Computed values

Within DFT-r2SCAN, TiSi6(BH4)4F24 (C2) is found to have a theoretical Eg of 3.83 eV.
ScHf2ZrC2N2 (P21/m) was studied in DFT-r2SCAN, where its theoretical Eg equals 0.00 eV.
Within r²SCAN+rVV10, Mg2SeS (P-6m2) is found to have a theoretical Eg of 3.17 eV.
LiMgSn2Ta3WO16 (P-42_1m) was studied in DFT-HSE06, where its theoretical Eg equals 4.49 eV.
Within DFT-HSE06, Li2C2 (Immm) is found to have a theoretical Eg of 4.68 eV.
Within an optimally tuned hybrid with spin-orbit coupling, Hg5Cd12GeSe6S12 (Cm) is found to have a theoretical Eg of 1.22 eV.
Within DFT-r2SCAN, Zr2RuSb2 (Pn-3m) is found to have a theoretical Eg of 0.00 eV.
Within r²SCAN+U, Li2FeCrO4 (Imma) is found to have a theoretical Eg of 1.49 eV.
Within DFT-HSE06, ordered ZnGe0.5Si0.5As2 (I-4) is found to have a theoretical Eg of 1.41 eV.
ScTi2GeN2 (P6_3/mmc) was studied in DFT-r2SCAN, where its theoretical Eg equals 0.00 eV.
LiAgCaZrF8 (C2) was studied in DFT-HSE06, where its theoretical Eg equals 5.62 eV.
Within DFT-r2SCAN, L12 ScGa3 is found to have a theoretical Eg of 0.00 eV. Measurements on ScGa3 (Pm-3m) find a band gap of 0 eV (a metal, no gap).